With PBEsol+DMFT, we obtain for Sr2MnO2Cl2 [I4/mmm, no. 139] (-1.6% uniaxial strain along [001]) a calculated band gap of 2.8 eV.
Calculations on In2AlP2Sb [Cm, no. 8] (on the lattice of In2AlP2As) with mBJ yield a calculated band gap of 1.1 eV.
Calculations on In4BP2Sb3 [R3m, no. 160] with HISS yield a calculated band gap of 0.0 eV.
With optB88-vdW, we obtain for Ga2S3 (gallium(III) sulfide) [Cm, no. 8] a calculated band gap of 1.3 eV. In experiments on Ga2S3 (Cc), the band gap is 3.2 eV.
Calculations on B2NP [I-42d, no. 122] (at 6 GPa) with M08-SO yield a calculated band gap of 5.8 eV.
With HSE12s, we obtain for In2GaAlN4 (indium gallium aluminum nitride) [P-42m, no. 111] a calculated band gap of 2.0 eV.
Calculations on Hf2Si (dihafnium silicide) [I4/mcm, no. 140] (-2% uniaxial strain along [110]) with hybrid DFT (HSE06) yield a calculated band gap of 0.0 eV.
Calculations on SiC (silicon carbide) [Imm2, no. 44] (+3% biaxial strain in the (001) plane) with DFT (LDA) yield a calculated band gap of 0.2 eV. As measured, unstrained SiC (α (hexagonal), P63mc) has a band gap of 3.0 eV.
Calculations on alpha′-Ag3In [Pm-3m] (+5.4% shear strain between [110] and [001]) with WC yield a calculated band gap of 0.0 eV.
With HSEsol, we obtain for GeSe (germanium selenide) [R-3m, no. 166] (+1.2% shear strain between [1-100] and [11-20]) (remark: doubtful: the gap is so narrow that the bands may be crossed or inverted) a calculated band gap of 0.1 eV. When unstrained GeSe (Pnma) is measured, the band gap is 1.0 eV (single crystal, optical absorption).
Calculations on In4GaAlP6 (indium gallium aluminum phosphide) [P3m1, no. 156] with BLYP yield a calculated band gap of 0.6 eV.
Calculations on L12 TiPd3 [Pm-3m, no. 221] (+1.5% biaxial strain in the (111) plane) with AM05 yield a calculated band gap of 0.0 eV.
With DFT (r2SCAN), we obtain for MoPd2 intermetallic [Immm, no. 71] a calculated band gap of 0.0 eV.
With revTPSS, we obtain for BaSr2AlO [P4/mmm] (on the lattice of BaSr2InO) a calculated band gap of 0.0 eV.
With RS-DDH, we obtain for CsBrF2 [R-3m] (+0.75% biaxial strain in the (0001) plane) a calculated band gap of 6.8 eV.
With HISS, we obtain for Sc2Nb2O7 [C2/m] (remark: doubtful) a calculated band gap of 1.0 eV.
With DFT-PBEsol, we obtain for rock-salt PbSe [Fm-3m] a calculated band gap of 0.2 eV. In experiments on it, the band gap is 0.27 eV (approximate).
Calculations on LaYSe3 (lanthanum yttrium selenide) [Fdd2, no. 43] with DFT (r2SCAN) yield a calculated band gap of 2.0 eV.
With hybrid DFT (HSE06), we obtain for BeZn3STe3 [R3m, no. 160] a calculated band gap of 2.1 eV.
With r2SCAN-L, we obtain for LuZr3In2 [P-3m1] a calculated band gap of 0.0 eV.
With optB88-vdW, we obtain for AgCN (silver cyanide) [P6mm, no. 183] (remark: doubtful: it relaxed to a cell whose proportions differ from the given one's by over 8%) a calculated band gap of 1.8 eV.
Calculations on InGeP [Cm, no. 8] with hybrid DFT (HSE06) yield a calculated band gap of 0.0 eV.
Calculations on LiBS2 (lithium metathioborate) [I-42d, no. 122] with hybrid DFT (HSE06) yield a calculated band gap of 3.4 eV.
With HSEsol+SOC, we obtain for Si2CGe [P3m1, no. 156] (+2.4% biaxial strain in the (0001) plane, other dimensions held) a calculated band gap of 0.0 eV.
Calculations on Pb2CdSeSTe [Cm, no. 8] with hybrid DFT (HSE06) yield a calculated band gap of 0.8 eV.
Calculations on SrCa2PbTe3Se [Pm] with DFT (r2SCAN) yield a calculated band gap of 2.4 eV.
Calculations on KGeSb [P3m1, no. 156] with WC (remark: doubtful: the gap is so narrow that the bands may be crossed or inverted) yield a calculated band gap of 0.1 eV.
Calculations on CsKSe [R-3m] with TPSSh yield a calculated band gap of 2.9 eV.
With r2SCAN+rVV10, we obtain for Au2AgZn intermetallic [P4/mmm, no. 123] (at 6 GPa) a calculated band gap of 0.0 eV.
Calculations on ordered InP0.2As0.8 [I-4m2, no. 119] with r2SCAN+D3(BJ) yield a calculated band gap of 0.3 eV.
Calculations on SrIrGe2 (strontium iridium germanide) [R-3m, no. 166] (+1.5% biaxial strain in the (0001) plane) with hybrid DFT (HSE06) yield a calculated band gap of 0.0 eV.
With DFT-PBEsol, we obtain for Sc2Zn4AlGa3 intermetallic [C222, no. 21] (on the lattice of Y2Zn4AlGa3) a calculated band gap of 0.0 eV.